## TiSi3C4 in #156, +2.4% uniaxial deformation along [0001]
DD-RSH-CAM results
calculated E_gap: 1.44 eV

## Hf2Ru3Sn in #164
rev-vdW-DF2 results
calculated E_gap: 0.23 eV

## BaSe3 in P-421m
optB86b-vdW results
calculated E_gap: 0.99 eV
measured: band gap = 1.6 eV (powder, optical absorption edge)

## Ba2Nb2O7 in C2/m
AM05 results
calculated E_gap: 4.40 eV

## BaNbP2O8 in #12, +1.5% uniaxial deformation along [100]
HSE06 results
remark: doubtful: a missing or small moment may come from starting with too little spin, or none
calculated E_gap: 0.00 eV

## InGa2Al3As6 in #156, (0001) plane strained biaxially by +4.5%, remaining dimensions unchanged
TASK results
calculated E_gap: 1.08 eV

## ZrSi2C3 in #44
HSE06 results
calculated E_gap: 1.09 eV

## TeAsCl in P3m1
HLE17 results
calculated E_gap: 1.56 eV

## ScInAl2N4 in #166
r²SCAN results
calculated E_gap: 1.93 eV

## CuC2N3 in #63
HSE06+D3 results
calculated E_gap: 3.88 eV

## Ca4MgZnO6 in #12
WC results
calculated E_gap: 3.54 eV

## Ag4Ta2AsPO12 in P1
HSE06 results
calculated E_gap: 3.46 eV

## GeGaAsSe in #156
rev-vdW-DF2 results
calculated E_gap: 0.20 eV

## LiGaS2 in #122
r²SCAN0 results
calculated E_gap: 5.23 eV
measured: LiGaS2 (orthorhombic Pna21): band gap = 4.15 eV (single crystal, optical absorption)

## AgBiOSe in #129
r²SCANh results
calculated E_gap: 1.23 eV
measured: band gap = 0.96 eV (powder, optical characterization)

## SrYScTe4 in #10, +1.6% biaxial strain parallel to (001)
HSE06 results
calculated E_gap: 1.38 eV

## FrRb2H3 in #164
r²SCAN+rVV10 results
calculated E_gap: 2.62 eV

## half-Heusler TiPtGe, at 10 gigapascals
HSE06 results
calculated E_gap: 1.74 eV

## MgCd2Zn3Te6 in #156
HSE06 results
calculated E_gap: 1.78 eV

## K4STe in #166, fixed Rb4STe cell
LDA results
calculated E_gap: 1.49 eV

## SnGe3Si8 in #156
TASK results
calculated E_gap: 0.43 eV

## Hf2S3Se in Pm
DSH results
calculated E_gap: 1.77 eV

## Sr4Au6GaSi in #42
HSE12s+SOC results
calculated E_gap: 0.00 eV

## CuSnBi in #216, at 3 gigapascals
PBEsol+D3(BJ) results
calculated E_gap: 0.00 eV